Crystal & Space group & Case & Method & Remark & Result & experiment \\
\hline
FeCoNi & #10 & (0 0 1) slab, film thickness 6.1 Å & GGA-PBE & - & surface energy 2.38 J/m² & - \\
In$_2$Ga$_2$AlSbAs$_4$ & #8 & - & MACE-MPA-0 (machine-learned potential) & - & bulk modulus 55 GPa & - \\
Co2GeSi & P21 & (001) surface, 8.9 Å film & DFT-LDA & - & mean distance to the nearest neighbour 2.256 Å; distance between the film's outermost nuclei 8.238 Å; shortest distance between two atoms 2.183 Å & - \\
Mg$_4$CdZnO$_6$ & #10 & - & HSE06@PBE & - & calculated widest gap near the Fermi level 4.101 eV; calculated gap between filled and empty levels 4.101 eV & - \\
MnAu$_4$ & #87 & (1 1 0) slab, film thickness 13.7 Å & r²SCAN & - & work function 4.85 eV & - \\
GdInN2 & R-3m & (11-20) surface, 5.2 Å film & HSE06+D3(BJ) & - & net magnetic moment 1.75 μB per atom & - \\
WMo3Se2Te6 & P3m1 & Sb substituting for W, 1 in 4 & rVV10 & - & calculated gap between filled and empty levels 0.000 eV & - \\
Ga$_4$AlN$_5$ & #82 & - & GGA-PBEsol & - & elastic constant C13 149.5 GPa; elastic constant C33 274.3 GPa; elastic constant C44 158.3 GPa; Poisson's ratio (Hill average) 0.261; Vickers hardness (empirical estimate) 16.48 GPa; longitudinal speed of sound in a polycrystal 7.769 km/s & - \\
V3B4 & Immm & - & GGA-PBE & - & density of states within about 0.2 eV of the Fermi level 0.408 states/eV per atom & - \\
Ni$_2$SiGe & #26 & (0 1 0) slab, film thickness 11.3 Å & GGA-PBE & - & work function 4.08 eV & - \\
GeSb$_2$S$_2$Te$_2$ & #160 & - & rVV10 & - & hole mass (harmonic mean over directions) 0.390 m_e & - \\
YLuB$_4$C$_4$ & #83 & neutral carbon interstitial, supercell size: 40 atoms & rev-vdW-DF2 & - & density of states within about 0.4 eV of the Fermi level 0.151 states/eV per atom & - \\
alpha-Ga2O3 & R-3c & (0001) surface, 11.2 Å film & HSE06@PBE & - & electron affinity 3.65 eV & Ga2O3 (C2/m): electron affinity 4 eV \\
HfGeO4 & I-4m2 & (100) surface, 3.8 Å film & HSE06@PBE & - & calculated smallest direct gap 5.107 eV & - \\
Li$_2$ZrWO$_6$ & #146 & - & HSE06@PBE & - & calculated widest gap near the Fermi level 5.110 eV; calculated gap between filled and empty levels 5.110 eV & - \\
MgGeO3 & P1 & - & AM05 & - & calculated gap between filled and empty levels 0.092 eV & - \\
MnP-type WP & #62 & neutral vacancy on the phosphorus sublattice, supercell size: 32 atoms & GGA-PBE & - & mean outward shift of the defect site's first shell of neighbours -0.035 Å; largest shift of a host atom 0.098 Å & - \\
Zn$_2$PBr & #3 & - & GGA-PBEsol & - & mean distance from P to its 4 nearest neighbours 2.325 Å & - \\
AlTaO4 & C2/m & - & GGA-PBEsol & - & lattice constant a 12.17 Å; lattice constant b 3.785 Å; lattice constant c 6.458 Å; density 6.376 g/cm³; mean distance to the nearest neighbour 1.868 Å; β of the conventional cell 107.7 ° & a = 12.135, b = 3.776, c = 6.449 Å (database entry for the structure in Z. Anorg. Allg. Chem. 596, on the paper's own axes); AlTaO4 (alumotantite, Pbcn): density 7.47 g/cm³ \\
Zn$_2$SnO$_4$ & #55 & (0 1 0) slab, film thickness 14.6 Å & rigid-ion Morse (force field) & - & surface energy 0.94 J/m² & - \\
Zn$_4$S$_3$Se & #156 & (11-20) slab, film thickness 9.5 Å & PBE+D3 & - & ionization potential 5.88 eV & - \\
gray tin (Sn) & - & (1 1 0) slab, hydrogen-terminated film, 9.4 Å thick & PBEsol+D3(BJ) & - & electron affinity 4.29 eV & - \\
InAl$_2$P$_3$ & #44 & (1 0 0) slab, film thickness 4.0 Å & r²SCAN & - & calculated smallest direct gap 2.603 eV & - \\
Fe & #225 & (1 1 1) slab, film thickness 5.9 Å & GGA-PBE & doubtful: it includes the strain energy of another functional's geometry & surface energy 2.53 J/m² & Fe (Im-3m): mean surface energy 2.1 J/m² (generally measured just below the melting point) \\
HfSnGe$_2$Si$_2$N$_8$ & #1 & neutral vacancy on the silicon sublattice (site 2 of 2), supercell size: 28 atoms & GGA-PBEsol & - & net spin moment of the cell 4.002 μB; largest spin moment on one atom 0.497 μB & - \\
NbAl & #65 & - & PET-OMat-S (machine-learned potential) & - & volume 17.0 Å³ per atom & - \\
Ga4PN2As & Amm2 & - & DFT-LDA & doubtful: it includes the strain energy of another functional's geometry & energy of mixing from Ga4P3As and Ga4N3As in the Amm2 structure 72.59 meV/atom & - \\
MnReSb8 & P1 & - & RPBE & doubtful & volume 28.8 Å³ per atom & - \\
Si$_6$SnGe$_5$ & #157 & - & SevenNet-l3i5 (machine-learned potential) & - & formation energy 0.09 eV per atom & - \\
PtCuAl3 & P3m1 & - & EAM (force field) & doubtful: it relaxed to a cell whose proportions differ from the given one's by over 8% & lowest optical phonon at the zone centre (negative if imaginary) 61.57 cm⁻¹ & - \\
MoTe2 & - & sheet & MS2 & - & ionization potential 5.01 eV & - \\
PbSnS2 & R-3m & neutral Sn vacancy, 28-atom cell, from the pure elements & GGA-PBEsol & doubtful: it includes the strain energy of another functional's geometry & formation energy 1.55 eV & - \\